Simulation summary

According to PBE+D3(BJ), AuInS2 (space group P3m1) has a N(E) within ~0.2 eV of EF of 0.181 states/eV per atom and a mean carrier speed at the Fermi energy of 3.905 10⁵ m/s.

At the r2SCAN+rVV10 level, CLi4O6V (space group C2) shows a heat of formation of -2.20 eV per atom.

At the r2SCAN meta-GGA level, orthorhombic CaO3Ti (space group Pnma) (+2% biaxial (001) strain at constant perpendicular cell length) shows an electron band mass of 0.76 m0.

According to PBE+D3(BJ), BiSb5Se6 (space group P3m1) (lattice fixed to that of BiSb5Te6) has a mean nearest-neighbor separation of 2.915 Å and a first-shell ⟨d⟩ at the Se site of 3.056 Å.

At the GGA-PBE level, FeInO3 (space group R32) (remark: not the ground state) shows a net spin moment of 1.00 μB per atom.

When AlFe (Pm-3m) is measured, the volume is 12.32 Å³/atom (diffraction). According to GGA-PBE, CsCl-type AlFe has a volume of 12.0 Å³ per atom.

According to GGA-PBEsol, HfOSTi (space group P3m1) has a lowest q = 0 optical phonon frequency ν_opt (minus sign if imaginary) of 166.1 cm⁻¹.

At the GGA-PBE level, HfSi2Ti (space group Pmmn) shows a unit cell dimension a of 3.684 Å, a cell parameter along the b axis of 7.541 Å, a unit cell dimension c of 4.718 Å, a density of 7.159 g/cc and a mean nearest-neighbor separation of 2.622 Å.

At the PBE0@PBE level, monoclinic C2Sr shows a calculated energy band gap of 4.31 eV.

At the GFN1-xTB (tight binding) level, a 2D sheet of Mo2SSe3 shows a calculated lowest direct band-gap energy E_dir of 1.340 eV.

According to RPBE, NbTa (space group Cmmm) (lattice fixed to that of TaMo) has a N(E) within ~0.2 eV of EF of 1.280 states/eV per atom and a mean carrier speed at the Fermi energy of 5.714 10⁵ m/s.

At the CHGNet 0.3.0 (machine-learned potential) level, IrMnSb (space group F-43m) (lattice fixed to that of NiMnSb) shows a longitudinal sound velocity vl (polycrystalline) of 4.003 km s⁻¹, a transverse wave speed cT in a polycrystalline solid of 0.764 km s⁻¹ and a Debye temperature (elastic) of 100.5 K.

In experiments on Bi2Se3 (R-3m), the band gap is 0.3 eV (298 K). At the DFT-LDA level, Bi2Se3 (space group Pnma) shows a calculated lowest direct band-gap energy E_dir of 0.844 eV.

At the GGA-PBEsol level, Fe3NiP4 (space group Pm) shows a volume of 11.2 Å³ per atom.

At the PET-OMat-S (machine-learned potential) level, Cr2CN (space group P-6m2) (+2.4% biaxial strain in the (10-10) plane) shows an elastic strain energy of 22.69 meV per atom and a ⟨σ∥⟩ (tension positive) of 17.87 GPa.

At the DFT-LDA level, GaScO3 (space group R3c) (on the lattice of GaAlO3) (remark: doubtful) shows a mh* (harmonic average over directions) of 1.846 m0.

At the HSE06@PBE level, BiLiO2 (space group I4_1/amd) shows a calculated lowest direct band-gap energy E_dir of 1.083 eV.

According to GGA-PBEsol, S8Sn3Ti (space group R-3m) has a unit cell dimension a of 7.314 Å, a unit cell dimension c of 17.22 Å, a density of 4.124 g/cc, a mean nearest-neighbor separation of 2.497 Å, a d_min(Ti–first shell) of 2.449 Å and a distance from titanium to the furthest atom in its first coordination sphere of 2.449 Å.

According to GGA-PBE, Li2NbO6V (space group R-3) has a B0 of 143 GPa.

According to GGA-PBEsol, MgO2Zn (space group C2/m) (uniaxial strain ∥ [001]: +1%) has a distance from zinc to the furthest atom in its first coordination sphere of 2.147 Å and an average lateral strain of -0.258 %.

According to PET-OMat-S (machine-learned potential), CGeSi14 (space group P3m1) has a shear modulus (VRH average) of 57.12 GPa, a VRH Young's modulus of 140.8 GPa, a C11 of 161.4 GPa, a C12 of 52.23 GPa, a C13 of 38.56 GPa and a C33 of 210.8 GPa.

According to GGA-PBE, HfO4W (space group Pc) (+1% biaxial (001) strain at constant perpendicular cell length) has a N(E) within ~0.4 eV of EF of 0.377 states/eV per atom, an elastic strain energy of 3.246 meV per atom and a ⟨σ∥⟩ (tension positive) of 4.831 GPa.

According to PBE+D3(BJ), Ga8S3Se3Te2 (space group P3m1) has a mh* (harmonic average over directions) of 0.259 m0.

According to GGA-PBE, AuRhSn2Zr2 (space group R3m) (remark: doubtful) has a mh* (harmonic average over directions) of 0.597 m0.